Calculated properties

At the PBE level, TbHfF7 in Imma shows a volume of 21.5 Å³/atom.

According to r2SCAN, Na2Ir3Pt3B4 in P6/mmm has a volume of 13.4 Å³/atom.

At the r2SCAN level, BaCuN in C2/c shows a volume of 20.6 Å³/atom. In the lab, it shows a volume of 20.67 Å³/atom (diffraction).

At the r2SCAN level, Mn2TiSi in Fm-3m shows a volume of 11.9 Å³/atom.